DFT results

[AM05] MnFeNi2 [Pmmm]: calculated bandgap energy = 0.0 eV
[PBE] O1 Se1 Zr1 [P213]: calculated bandgap energy = 2.0 eV
[HSE06] aktashite (Cu6Hg3As4S12), +0.5% [0001] uniaxial strain: calculated bandgap energy = 1.2 eV
[LDA] HfPtSe4 [C2/m], +1.2% biaxial strain in the (100) plane: calculated bandgap energy = 0.0 eV
[r2SCAN] ordered Sn0.25Si0.75O2 [P3m1]: calculated bandgap energy = 3.8 eV
[PBEsol+D3] InSbSe2Te [R3m], +2% biaxial strain in the (0001) plane, other dimensions held: calculated bandgap energy = 0.3 eV
[HSE06] metacinnabar (HgS), constrained to the CdS lattice: calculated bandgap energy = 0.3 eV; vs expt.: HgS (F-43m): optical gap 0.54 eV (film, absorption edge from transmission and reflection)
[HSE06] Ag1 Cu1 O1 [Cmme], +2.4% [001] uniaxial strain (remark: doubtful: the step to a band edge, which was taken from another method's bands, may not hold here): calculated bandgap energy = 1.5 eV
[GW (G₀W₀@PBE)] SeS2 [C2], +1% biaxial strain in the (010) plane: calculated bandgap energy = 2.0 eV
[HSEsol] C2 Si1 Ti1 [Cm], (001) biaxial strain, ε = -1.6%: calculated bandgap energy = 1.7 eV
[PBE] hexagonal tungsten bronze NaW3O9 [P6/mmm]: calculated bandgap energy = 0.0 eV
[rVV10] I2 S1 Si1 [C2/m], -1.5% [010] uniaxial strain: calculated bandgap energy = 0.0 eV
[PBEsol] BaAl2SnO6 [R3], on the lattice of PbAl2SnO6: calculated bandgap energy = 1.7 eV
[r2SCAN] B2 TiZn, ε_biax = +1.6% in the (001) plane, all other strains zero: calculated bandgap energy = 0.0 eV
[MS2] BaZrO3 [Cmmm], on the lattice of PbZrO3: calculated bandgap energy = 3.3 eV; vs expt.: unstrained BaZrO3 (perovskite, Pm-3m): band gap 5.0 eV (powder, optical spectroscopy)
[r2SCAN] LaYAl2O6 [I-42m], -1% biaxial strain in the (001) plane: calculated bandgap energy = 4.1 eV